| Formula | Space group | expt. | Functional | Remark | Enthalpy of formation [eV atom⁻¹] |
|---|---|---|---|---|---|
| HfGe2SiO8 | Pm | - | MACE-MPA-0 (machine-learned potential) | - | -2.44 |
| NbMoAs2 | Imm2 | - | DFT (LDA) | - | -0.53 |
| LiBC5 | Amm2 | - | DFT (PBEsol) | doubtful: it includes the strain energy of another functional's geometry | -0.07 |
| yttrium orthotantalate (YTaO4) | P21 | YTaO4 (M' monoclinic, P2/c): formation enthalpy = -2067 kJ/mol (powder, 298 K, oxide melt solution calorimetry with literature oxide enthalpies) | DFT (LDA) | doubtful: it includes the strain energy of another functional's geometry | -3.60 |
| VW3Ge2Si6 | C2/m | - | DFT (PBE) | doubtful: it includes the strain energy of another functional's geometry | -0.22 |
| Ga4Te5S | P1 | - | DFT (PBE) | - | -0.35 |
| YLuO3 | R32 | - | DFT (PBE) | - | -3.53 |
| rock-salt NaCl | - | formation enthalpy = -411 kJ/mol (298 K, thermochemical table) | LAK | doubtful: it includes the strain energy of another functional's geometry | -2.18 |